First-principles data

[HSE06 hybrid DFT] Bi4Mn3ScO12 (C2): average volume per atom = 12.8 Å³ per atom
[r²SCAN+D4] Bi2Sb2S3 (#166): average volume per atom = 28.0 Å³ per atom
[r2SCAN meta-GGA] ZnBe2S3 (#9): average volume per atom = 16.0 Å³ per atom
[r2SCAN meta-GGA] CaH2P2O7 (#15): average volume per atom = 11.9 Å³ per atom
[r2SCAN meta-GGA] RbAlSiO4 (#62), ISPIN = 1: average volume per atom = 15.6 Å³ per atom
[r2SCAN meta-GGA] Ti15TaS32 (#166): average volume per atom = 19.8 Å³ per atom
[DFT (PBEsol)] Mg3PdCu (#63): average volume per atom = 16.7 Å³ per atom
[r2SCAN meta-GGA] Mn2Al5 (#194), ISPIN = 1: average volume per atom = 13.9 Å³ per atom
[r²SCAN+rVV10] KPrSe2 (#166): average volume per atom = 31.0 Å³ per atom
[r2SCAN meta-GGA] PrTiGe (#129): average volume per atom = 23.1 Å³ per atom [observed: volume 22.24 Å³/atom (diffraction)]
[r2SCAN meta-GGA] KZnScS3 (#63): average volume per atom = 22.6 Å³ per atom
[r²SCAN+rVV10] corundum-type In2O3 (#167): average volume per atom = 12.6 Å³ per atom [observed: volume 12.61 Å³/atom (diffraction)]
[HSE06+D3] InAs: average volume per atom = 27.3 Å³ per atom [observed: volume 27.79 Å³/atom (diffraction)]
[HSE06 hybrid DFT] TiNbSbO6 (Cc): average volume per atom = 12.3 Å³ per atom
[r2SCAN meta-GGA] Hf7SiO16 (#1): average volume per atom = 11.2 Å³ per atom
[r²SCAN+U] rutile MoO2 (P42/mnm): average volume per atom = 11.6 Å³ per atom [observed: volume 11.02 Å³/atom (diffraction)]